Task: estimate the WC+U result for Mn$_2$CaO$_4$ in No. 15.
Answer: maximum spin magnetic moment on a single atom 3.573 Bohr magnetons
Experiment gives Mn2CaO4 (orthorhombic, Pbcm) an ordered moment of 3.6 μB (for Mn, 4.2 K).

Q: What does r²SCAN give for Bi$_2$LuO$_4$Cl in No. 123?
A: The bulk modulus B is 82 GPa.

Q: What does PBE give for NbN in Fm-3m?
A: The C$_{44}$ is 83.37 GPa, the ν$_H$ is 0.310, the longitudinal sound speed in the polycrystalline material is 7.700 km s⁻¹, the polycrystalline transverse sound velocity is 4.040 km s⁻¹ and the θ$_D$ from elastic constants is 608.4 K.
Measurements on it find a C44 of 117 GPa (295 K, neutron scattering), a Poisson's ratio of 0.26 (sound velocity) and a Debye temperature of 363 K (calorimetric, heat capacity). Measurements on NbN (hexagonal epsilon-NbN, P63/mmc) find a longitudinal speed of sound of 8.77 km/s (ceramic, 300 K, ultrasonic interferometry) and a transverse speed of sound of 4.91 km/s (ceramic, 300 K, ultrasonic interferometry).

Task: estimate the MACE-MPA-0 (machine-learned potential) result for Cu$_7$InO$_4$ in No. 10.
Answer: lowest zone-center optical phonon frequency (negative if imaginary) 44.80 1/cm

Task: estimate the PBE result for ordered Hf$_{0.5}$Ti$_{0.5}$Se$_2$ in No. 115.
Answer: E$_f$ -0.87 eV atom⁻¹

Q: What does PBEsol give for SnPb2SeTe2 in P-3m1 (remark: doubtful)?
A: The hole conductivity effective mass (directional harmonic mean) is 0.092 mₑ.

Task: estimate the PBEsol result for α-Mg (under biaxial strain of +3% in the (10$\bar{1}$0) plane) (remark: doubtful).
Answer: ΔE vs. the undeformed cell 7.252 meV/atom

Task: estimate the r2SCAN+rVV10 result for Cd$_2$PbS$_3$ in No. 9 (uniaxially strained by -3.6% along [010]).
Answer: calculated E$_g$ (direct) 2.333 eV

Task: estimate the SCAN result for Ir$_3$Ce in No. 166.
Answer: calculated band gap E$_g$ 0.00 eV
Experiment gives Ir3Ce (R-3m) a band gap of 0 eV (a metal, no gap).

Q: What does PBE give for Mg$_2$SrN$_2$ in No. 164 (under biaxial strain of -1.2% in the (0001) plane)?
A: The calculated band gap E$_g$ is 1.74 eV.

Q: What does PBE give for ordered TaVGe$_{0.5}$Si$_{3.5}$ in No. 44?
A: The calculated band gap E$_g$ is 0.00 eV.

Q: What does TPSS give for NbRuO4 in Cmmm (+1% biaxial strain in the (010) plane)?
A: The calculated band gap E$_g$ is 0.00 eV.

Task: estimate the PBE+D3 result for GaInAsBi in No. 156 (remark: without LO-TO splitting).
Answer: ω$_{max}$(Γ) 230 1/cm

Task: estimate the PET-OMAD-S (machine-learned potential) result for Ti in P6/mmm (+1% uniaxial strain along [11-20]).
Answer: lowest zone-center optical phonon frequency (negative if imaginary) 112.6 1/cm

Task: estimate the r²SCAN result for AgW$_4$Ta$_3$ in No. 6 (remark: doubtful: it includes the strain energy of another functional's geometry).
Answer: E$_f$ 0.18 eV atom⁻¹

Task: estimate the PBEsol result for Nb$_4$CN$_3$ in No. 44.
Answer: N(E) within ~0.2 eV of E$_F$ 0.383 states/eV per atom